Calculated properties

At the GGA-PBEsol level, Co8Fe2NbW (#115) (under biaxial strain of +0.75% in the (100) plane) shows a lattice constant c of 13.09 Å, a density of 10.35 g/cm³, a mean distance to the nearest neighbour of 2.406 Å, a shortest distance from Co to its first shell of neighbours of 2.246 Å, a longest distance from Co to its first shell of neighbours of 2.351 Å and a strain normal to the (100) plane of -0.604 %.

According to r²SCAN, Ir3Te4 (#166) (under biaxial strain of +0.8% in the (11-20) plane) has a lattice constant c of 36.78 Å, a density of 10.70 g/cm³, a mean distance to the nearest neighbour of 2.631 Å, a shortest distance from Te to its first shell of neighbours of 2.666 Å, a longest distance from Te to its first shell of neighbours of 2.702 Å and a strain normal to the (11-20) plane of -0.672 %.

At the r²SCAN level, La2MgO6Ta (#148) (under biaxial strain of -3% in the (11-20) plane) shows a lattice constant c of 12.85 Å, a density of 7.876 g/cm³, a mean distance to the nearest neighbour of 2.087 Å, a shortest distance from La to its first shell of neighbours of 2.395 Å, a longest distance from La to its first shell of neighbours of 2.438 Å and a strain normal to the (11-20) plane of 2.268 %.

According to GGA-PBEsol, AlFeSn (#107) (remark: doubtful) has a lattice constant c of 8.467 Å.

At the r2SCAN+D3(BJ) level, Ge2S2Se8Sn3 (#156) (remark: doubtful) shows a lattice constant c of 30.51 Å.

At the HSE level, GeS4Si (#82) (under biaxial strain of -1% in the (100) plane) shows a lattice constant c of 8.740 Å, a density of 2.745 g/cm³, a mean distance to the nearest neighbour of 2.141 Å, a shortest distance from Si to its first shell of neighbours of 2.123 Å, a longest distance from Si to its first shell of neighbours of 2.126 Å and a strain normal to the (100) plane of 0.458 %.

According to r²SCAN, Mo8NbTa (#83) (under biaxial strain of +1% in the (100) plane) has a lattice constant c of 3.206 Å, a density of 10.63 g/cm³, a mean distance to the nearest neighbour of 2.733 Å, a shortest distance from Ta to its first shell of neighbours of 2.768 Å, a longest distance from Ta to its first shell of neighbours of 2.800 Å and a strain normal to the (100) plane of -0.977 %.

At the r²SCAN level, Fe4MnNiPd2 (#123) (ε_[100] = +1.2%, uniaxial) shows a lattice constant c of 14.49 Å, a density of 8.731 g/cm³, a mean distance to the nearest neighbour of 2.603 Å, a shortest distance from Ni to its first shell of neighbours of 2.514 Å, a longest distance from Ni to its first shell of neighbours of 2.702 Å and a mean transverse strain of -0.330 %.

At the r²SCAN level, In3Pd4 (#148) (ε_[1-100] = +1.5%, uniaxial) shows a lattice constant c of 5.604 Å, a density of 10.63 g/cm³, a mean distance to the nearest neighbour of 2.740 Å, a shortest distance from Pd to its first shell of neighbours of 2.726 Å, a longest distance from Pd to its first shell of neighbours of 3.608 Å and a mean transverse strain of -0.596 %.

According to r²SCAN, BaHgAsF (P4/nmm) (remark: doubtful) has a lattice constant c of 9.310 Å.

According to HSE06+D3, C16H24Cl2N2O4 (P-1) (remark: doubtful: two programs disagree under rVV10) has a lattice constant c of 10.27 Å. As measured, C16H24Cl2N2O4 (P-1) has a = 5.124, b = 8.706, c = 10.451 Å (on the paper's own axes).

According to r²SCAN, AlNi4Zr5 (#83) (ε_[110] = -0.8%, uniaxial) has a lattice constant c of 3.321 Å, a density of 7.033 g/cm³, a mean distance to the nearest neighbour of 2.646 Å, a shortest distance from Ni to its first shell of neighbours of 2.562 Å, a longest distance from Ni to its first shell of neighbours of 2.860 Å and a mean transverse strain of 0.282 %.

At the r²SCAN level, ScZr2Rh4Zn (R-3m) (+3% biaxial strain in the (11-20) plane) shows a lattice constant c of 22.85 Å, a density of 8.771 g/cm³, a mean distance to the nearest neighbour of 2.710 Å, a shortest distance from Zn to its first shell of neighbours of 2.726 Å, a longest distance from Zn to its first shell of neighbours of 3.232 Å and a strain normal to the (11-20) plane of -3.657 %.

According to GGA-PBEsol, InMn3Pd4 (#139) (under 8 GPa) (remark: not the ground state; doubtful) has a lattice constant c of 14.13 Å.

At the r²SCAN level, BaCa2NP (P4/mmm) (at 3 GPa) (remark: doubtful) shows a lattice constant c of 5.237 Å.

At the r²SCAN level, V8Zn (#139) (ε_[100] = -0.5%, uniaxial) shows a lattice constant c of 3.085 Å, a density of 6.519 g/cm³, a mean distance to the nearest neighbour of 2.560 Å, a shortest distance from Zn to its first shell of neighbours of 2.631 Å, a longest distance from Zn to its first shell of neighbours of 3.085 Å and a mean transverse strain of 0.268 %.

According to r²SCAN, CIn5N4 (#87) (under biaxial strain of +1.5% in the (110) plane) has a lattice constant c of 4.756 Å, a density of 8.114 g/cm³, a mean distance to the nearest neighbour of 2.312 Å, a shortest distance from C to its first shell of neighbours of 2.334 Å, a longest distance from C to its first shell of neighbours of 2.378 Å and a strain normal to the (110) plane of -1.168 %.

At the r²SCAN level, hexagonal B2Nb (under biaxial strain of +1.2% in the (10-10) plane) shows a lattice constant c of 3.359 Å, a density of 6.749 g/cm³, a mean distance to the nearest neighbour of 2.003 Å, a shortest distance from B to its first shell of neighbours of 1.781 Å, a longest distance from B to its first shell of neighbours of 1.805 Å and a strain normal to the (10-10) plane of -0.583 %. In experiments on unstrained B2Nb (C32, P6/mmm), a = 3.1, c = 3.264 Å (Nb-rich). In experiments on unstrained B2Nb (hexagonal, P6/mmm), the density is 6.97 g/cm³.

At the r²SCAN level, BiIn (#187) (ε_[0001] = +2%, uniaxial) (remark: doubtful: the k-mesh, or the interpolation on it, may be too coarse) shows a lattice constant c of 6.061 Å.

At the HSE06+D3 level, tetragonal CHN shows a lattice constant c of 4.251 Å, a density of 1.078 g/cm³, a mean distance to the nearest neighbour of 1.105 Å, a shortest distance from H to its first shell of neighbours of 1.083 Å and a longest distance from H to its first shell of neighbours of 1.083 Å. As measured, CHN (I4mm) has c = 4.34 Å (tetragonal, 193 K).

According to r²SCAN, Ba3Sc2Cr2As2O5 (I4/mmm) (-3% biaxial strain in the (100) plane) has a lattice constant c of 28.09 Å, a density of 5.694 g/cm³, a mean distance to the nearest neighbour of 2.328 Å, a shortest distance from As to its first shell of neighbours of 2.500 Å, a longest distance from As to its first shell of neighbours of 2.557 Å and a strain normal to the (100) plane of 2.828 %.

At the r²SCAN level, rutile O2W (#136) (under biaxial strain of +0.5% in the (100) plane) shows a lattice constant c of 2.699 Å, a density of 10.72 g/cm³, a mean distance to the nearest neighbour of 1.971 Å, a shortest distance from W to its first shell of neighbours of 1.971 Å, a longest distance from W to its first shell of neighbours of 2.054 Å and a strain normal to the (100) plane of -0.569 %. Experimentally, unstrained O2W (MoO2 type, monoclinic, P21/c) has a density of 10.82 g/cm³ (X-ray).

According to r²SCAN, O2Si (#141) (ε_[100] = +1%, uniaxial) has a lattice constant c of 41.96 Å, a density of 1.662 g/cm³, a mean distance to the nearest neighbour of 1.612 Å, a shortest distance from O to its first shell of neighbours of 1.605 Å, a longest distance from O to its first shell of neighbours of 1.624 Å and a mean transverse strain of -0.299 %. Experimentally, unstrained O2Si (hexagonal quartz-like) has a density of 2.65 g/cm³.

According to r2SCAN+rVV10, O6Si3Sn (#146) (remark: doubtful: two programs disagree under rev-vdW-DF2) has a lattice constant c of 18.87 Å.